DFT results

- RbAu (rubidium auride) in Cmcm, orthorhombic: HSE06+D3 calculated min. direct gap 0.21 eV, bandgap calculated with spin–orbit coupling (SOC) 0.20 eV, mass per unit volume 6.97 g/cm^3, energy above the convex hull of competing phases 18 meV/atom [measured: RbAu (CsCl type, Pm-3m): density 6.78 g/cm³]
- Pb2TiOF6 in C2/m: hybrid DFT (HSE06) calculated min. direct gap 4.36 eV, bandgap calculated with spin–orbit coupling (SOC) 4.33 eV
- MgCdBe2Te4 in Pc: hybrid DFT (HSE06) calculated min. direct gap 2.84 eV
- Bi2 Ca1 O4 in R-3m, rhombohedral: r2SCAN+U calculated min. direct gap 2.90 eV
- post-titanite CaGe2O5: hybrid DFT (HSE06) calculated min. direct gap 4.89 eV, bandgap calculated with spin–orbit coupling (SOC) 4.89 eV, mass per unit volume 5.07 g/cm^3, energy above the convex hull of competing phases 5 meV/atom [measured: CaGe2O5 (phase not stated): density 4.86 g/cm³]
- Li2HfO3 in C2/c: hybrid DFT (HSE06) calculated min. direct gap 6.14 eV, mass per unit volume 6.65 g/cm^3, energy above the convex hull of competing phases 5 meV/atom [measured: Li2HfO3 (Cc): density 6.54 g/cm³ (directly measured, not X-ray density)]
- Al1 Be1 Ga1 O4 in Imma, orthorhombic: hybrid DFT (HSE06) calculated min. direct gap 6.80 eV
- H2 Mg1 O4 Sn1 in P21/c, monoclinic: hybrid DFT (HSE06) calculated min. direct gap 4.76 eV
- Hg1 S2 Se2 W2 in R-3m, rhombohedral: hybrid DFT (HSE06) calculated min. direct gap 0.92 eV, bandgap calculated with spin–orbit coupling (SOC) 0.68 eV
- F30 In4 Li2 Na1 Rh5 in P-3, trigonal: hybrid DFT (HSE06) calculated min. direct gap 3.31 eV
- Cs1 Mg1 N3 W1 in C2221, orthorhombic: hybrid DFT (HSE06) calculated min. direct gap 2.21 eV
- Ag2 Ge1 Hg1 S2 Se2 in C2, monoclinic: hybrid DFT (HSE06) calculated min. direct gap 1.08 eV, bandgap calculated with spin–orbit coupling (SOC) 1.04 eV
- Al1 B1 Ca1 O6 Si1 in C2, monoclinic: DFT (r2SCAN) calculated min. direct gap 6.55 eV
- AgGaO2 in Pna21: hybrid DFT (HSE06) calculated min. direct gap 1.94 eV, bandgap calculated with spin–orbit coupling (SOC) 1.78 eV [measured: band gap 2.2 eV (powder), band gap 2.18 eV (β, cristobalite structure)]
- C1 N4 Zr2 in P-3m1, trigonal: DFT (r2SCAN) calculated min. direct gap 2.61 eV
- Cl1 I1 Sn1 in Pmmn, orthorhombic: hybrid DFT (HSE06) calculated min. direct gap 2.48 eV, bandgap calculated with spin–orbit coupling (SOC) 2.33 eV
- F1 O4 Rb1 Ti2 in Pna21, orthorhombic: hybrid DFT (HSE06) calculated min. direct gap 4.61 eV, bandgap calculated with spin–orbit coupling (SOC) 4.61 eV, mass per unit volume 3.43 g/cm^3, energy above the convex hull of competing phases 55 meV/atom
- Ca3 Ge1 Na1 Se3 in I-43m, cubic: hybrid DFT (HSE06) calculated min. direct gap 2.32 eV, bandgap calculated with spin–orbit coupling (SOC) 2.13 eV
- Cd2SiS4 in I-4: hybrid DFT (HSE06) calculated min. direct gap 3.42 eV
- GeAs in C2/m: hybrid DFT (HSE06) calculated min. direct gap 1.94 eV, bandgap calculated with spin–orbit coupling (SOC) 1.79 eV [measured: band gap 0.8 eV (monoclinic layered, single crystal, 77 K, scanning tunnelling spectroscopy)]
- Ho1 Na1 O6 Ti2 in Pm, monoclinic, nonmagnetic calculation: DFT (r2SCAN) (remark: 4f levels left out) calculated min. direct gap 2.95 eV
- Ag2 Cd1 Ge1 Se2 Te2 in C2, monoclinic: r2SCANh calculated min. direct gap 0.77 eV, mass per unit volume 5.81 g/cm^3, energy above the convex hull of competing phases 18 meV/atom
- Bi3 Ge2 Mn1 O11 in Pnnn, orthorhombic: DFT (r2SCAN) calculated min. direct gap 0.31 eV
- ZnSO4 (zinc sulfate) in Pnma, orthorhombic: DFT (r2SCAN) calculated min. direct gap 4.86 eV
- K1 Nd1 Se1 Te1 in R3m, rhombohedral: hybrid DFT (HSE06) (remark: 4f levels left out) calculated min. direct gap 2.78 eV, bandgap calculated with spin–orbit coupling (SOC) 1.78 eV
- CaTi2O4 in Cmcm: hybrid DFT (HSE06) calculated min. direct gap 2.02 eV, mass per unit volume 4.33 g/cm^3, energy above the convex hull of competing phases -43 meV/atom
- gadolinium aluminum garnet (Gd3Al5O12): hybrid DFT (HSE06) calculated min. direct gap 6.00 eV [measured: optical gap 5.87 eV (garnet, UV/vis absorption)]
- Ag1 Al1 Be1 Mg1 Te4 in I-4, tetragonal: hybrid DFT (HSE06) calculated min. direct gap 2.71 eV
- SrTa2O6 in Pnma: hybrid DFT (HSE06) calculated min. direct gap 4.86 eV [measured: band gap 4.4 eV (orthorhombic)]
- Al1 Nb1 O6 Re1 in Cmmm, orthorhombic, nonmagnetic calculation: DFT (r2SCAN) calculated min. direct gap 0.34 eV
- Al1 K1 N3 Pa1 in Cmcm, orthorhombic: hybrid DFT (HSE06) calculated min. direct gap 3.68 eV
- Be1 Cd1 Te2 in I-42d, tetragonal: hybrid DFT (HSE06) calculated min. direct gap 2.73 eV, bandgap calculated with spin–orbit coupling (SOC) 2.44 eV